First-principles data

compound & space group & method & volume per atom [Å3/atom] & experiment \\
\hline
CsCl-type RbI & Pm-3m & r2SCAN+rVV10 & 42 & RbI (Fm-3m): volume = 49.47 Å³/atom (diffraction) \\
Cd3Tl2Sb3 & C2/m & r2SCAN+rVV10 & 29 & - \\
CrTiF6 & Imma & r2SCAN+U & 17 & - \\
KSbS2 & Pna21 & HSE06+D3 & 27 & - \\
K$_3$Ta$_3$O$_6$(BO$_3$)$_2$ & P$\bar{6}$2m & PBE & 13 & volume = 13.02 Å³/atom (diffraction) \\
LaAc$_3$Fe$_4$O$_{12}$ & Im$\bar{3}$m & r2SCAN+U & 12 & - \\
Ta$_2$ReCo & Fm$\bar{3}$m & r2SCAN & 16 & - \\
NaCoCrF$_6$ & Pc & PBE & 13 & - \\